a Pourbaix diagram (r2SCAN, with tabulated energies of ions and oxides) gives Tl2Re3Se6 [C2/c] (pH: 7) a ΔG_pbx (pH 7, 1.23 V) of 3.47 eV atom⁻¹, an atomic fraction lost to dissolution or gas evolution at pH 7 and 1.23 V (excluding O and H) of 82 % and a Pilling–Bedworth ratio for the O-containing solids formed at pH 7 and 1.23 V of 0.3.

a Pourbaix diagram (r2SCAN, with tabulated energies of ions and oxides) gives PaAl4 [Imma] (pH: 7) a ΔG_pbx (pH 7, 1.23 V) of 8.85 eV atom⁻¹, an atomic fraction lost to dissolution or gas evolution at pH 7 and 1.23 V (excluding O and H) of 0.0 % and a Pilling–Bedworth ratio for the O-containing solids formed at pH 7 and 1.23 V of 2.3.